AlB4N5 [I-4], point defect Hg_{Al}, substitution level 1/4 | HSE | computed largest energy gap near the Fermi level 4.408 eV | computed electronic gap between occupied and empty levels 0.000 eV | net spin magnetic moment per cell 1 μ_B | largest single-site spin moment (m_max) 0.149 μ_B
Al2BiLaO6 [Imm2], point defect Si_{Bi}, substitution level 1/4 | HSE | computed largest energy gap near the Fermi level 2.318 eV | computed electronic gap between occupied and empty levels 2.180 eV | net spin magnetic moment per cell 1 μ_B
Pt3VS2Se6, point defect Bi_{S} (next to 3 Pt) in a sheet, substitution level 1/6 | HSE | computed largest energy gap near the Fermi level 0.306 eV | computed electronic gap between occupied and empty levels 0.234 eV | net spin magnetic moment per cell 2.039 μ_B | largest single-site spin moment (m_max) 1.276 μ_B
tetragonal YNbO4 [I41/a] | GW (G₀W₀@r2SCAN) | computed largest energy gap near the Fermi level 5.887 eV | computed electronic gap between occupied and empty levels 5.887 eV [observed: YNbO4 (C2/c): band gap 4.1 eV (powder, absorption edge and luminescence excitation)]
Zn6MgSe5Te2 [R3m], neutral point defect V_{Se} (site 3 of 5), 42-atom simulation cell | r2SCAN0 | computed largest energy gap near the Fermi level 2.111 eV | computed electronic gap between occupied and empty levels 2.111 eV
CuSrF4 [I4/mcm] | r2SCAN+rVV10 | computed largest energy gap near the Fermi level 2.561 eV | computed electronic gap between occupied and empty levels 2.336 eV
Hg4BiS2Cl5 [P21] | HSE | computed largest energy gap near the Fermi level 3.301 eV | computed electronic gap between occupied and empty levels 3.301 eV [observed: band gap 2.52 eV (powder, diffuse reflectance)]
SnGe2Si5 [I-42m], neutral Si-on-Ge antisite, 32-atom cell | HSE | computed largest energy gap near the Fermi level 1.072 eV | computed electronic gap between occupied and empty levels 1.072 eV